{"formula": "orthorhombic Al3GaN2As2", "sg": "Cmm2", "xc": "r2SCAN", "DOS within ~0.4 eV of EF [states/eV per atom]": 0.139}
{"formula": "tetragonal LaAuAl5", "sg": "P4/mmm", "xc": "PET-OMAD-S (machine-learned potential)", "modulus of rigidity (Hill average) [GPa]": 43.01, "isotropic Young's modulus in the Voigt–Reuss–Hill (VRH) scheme [GPa]": 109.9, "elastic constant C11 [GPa]": 149.6, "elastic constant C12 [GPa]": 38.39, "elastic constant C13 [GPa]": 56.42, "elastic constant C33 [GPa]": 140.1}
{"formula": "orthorhombic ZnSb2", "sg": "Pna21", "xc": "PBEsol", "lowest Γ-point phonon frequency excluding acoustic modes (imaginary reported as negative) [cm^-1]": 37.16}
{"formula": "BaScCuS3", "sg": "Cmcm", "xc": "r2SCAN+SOC", "remark": "doubtful: it includes the strain energy of another functional's geometry", "formation energy per atom [eV atom⁻¹]": -1.9}
{"formula": "triclinic LaY5Sc2O12", "sg": "P1", "xc": "HSE06", "max. Γ phonon freq. (computed cell) [cm^-1]": 630.7, "mixing energy relative to Y3ScO6 and La3ScO6 in the R-3 structure [meV/atom]": 8.384}
{"formula": "tetragonal Ta2Se", "sg": "P4/nmm", "case": "under uniaxial strain of -0.8% in the [110] direction", "xc": "HSE06+D3(BJ)", "mean atomic volume [A^3/atom]": 17, "measured": "unstrained Ta2Se (P4/nmm): volume 18.67 Å³/atom (diffraction)"}
{"formula": "hexagonal BaCaAs2", "sg": "P-6m2", "case": "under uniaxial strain of +1% in the [1-100] direction", "xc": "HSEsol+SOC", "computed band gap Eg [eV]": 0.4}
{"formula": "tetragonal MnPtNi2", "sg": "P4/mmm", "xc": "r2SCAN", "remark": "without LO-TO splitting", "highest Γ-point phonon frequency [cm^-1]": 262}